Simulation summary

We ran r2SCAN on Ga₂BaNaKO₂N₂ (#10) and found that its ρ is 4.91 g/cm^3 and its cohesive energy E_c is 4.02 eV atom⁻¹.
We ran r2SCAN+DMFT at 600 K with a fixed double counting on Cu₂Mn₃As₃ (#139) (double counting: fixed, bands: r2scan, kelvin: 600) and found that its sensitivity of the electrical resistivity to a factor-of-ten decrease in the assumed scattering rate is 5 %, its DMFT power factor in the paramagnetic state at 600 K is 0.1 μW/(cm K²) and its paramagnetic-state electron thermal conductivity at 600 K from dynamical mean-field theory is 7.1 W/(m·K).
We ran r2SCAN+U with the gap of HSE06, with independent particles on Cu2V2O7 (P21/c) (gap: HSE06, wavelength: 193, period: 100, width: 27, height: 150) and found that its n_film(193 nm) is 2.25 and its imaginary part of the film's refractive index at 193 nm is 1.18.
When SnGe₂Si (#122) is calculated with r2SCAN, the E_form is 0.0 eV atom⁻¹.
When Ni₄CoFe₅ (#83) is calculated with phonons alone in PBEsol, with the spins held in order, at 300 K, the ρ_ph(300 K) is 4.49 μΩ cm and the electron MFP for e-ph scattering ℓ_e-ph(300 K) is 37.3 nm.
We ran HSE06 on Y₂Gd₂O₄TeF₂ (#139) and found that its E_form is -3.6 eV atom⁻¹.
We ran HSE06 on 2H-CuScO2 (P63/mmc) and found that its calculated minimum direct band gap is 3.73 eV. As measured, CuScO2 (3-layer polytype, R-3m) has an optical gap of 3.88 eV (powder, UV-vis absorption spectra).
When Mo₆NbN₄ (#12) is calculated with r2SCAN, the mean atomic volume is 12 A^3/atom.
We ran r2SCAN on CdMg (#221) and found that its magnetic moment per atom is 0.0 Bohr magnetons per atom.
When tetragonal Fe3B (I-4) is calculated with phonons alone in PBEsol, with the spins held in order, at 300 K (remark: relaxed again into space group I-42m), the electron MFP for e-ph scattering ℓ_e-ph(300 K) is 3.0 nm and the ρ_ph(300 K) is 80.33 μΩ cm.
When Ti₂CdO₅ (#63) is calculated with r2SCAN, the E_form is -2.8 eV atom⁻¹.
When Ru₂B (#136) is calculated with HSE06, the ρ is 9.50 g/cm^3 and the signed distance to the hull of all other phases (positive above) is 406 meV per atom.
When Zr₄HfThGe₂O₁₆ (#3) is calculated with r2SCAN, the modulus of rigidity is 55 GPa and the Young's modulus is 150 GPa.
When Ge4Re3Te3 (Im-3m) is calculated with r2SCAN+rVV10, the modulus of rigidity is 107 GPa and the Young's modulus is 257 GPa.
We ran r2SCAN on Bi₃Y₄O₆F₉ (#7) (spin polarisation off) and found that its E_form is -3.3 eV atom⁻¹.
We ran r2SCAN+U on VHfO₃ (#33) and found that its ρ is 8.15 g/cm^3 and its signed distance to the hull of all other phases (positive above) is 70 meV per atom.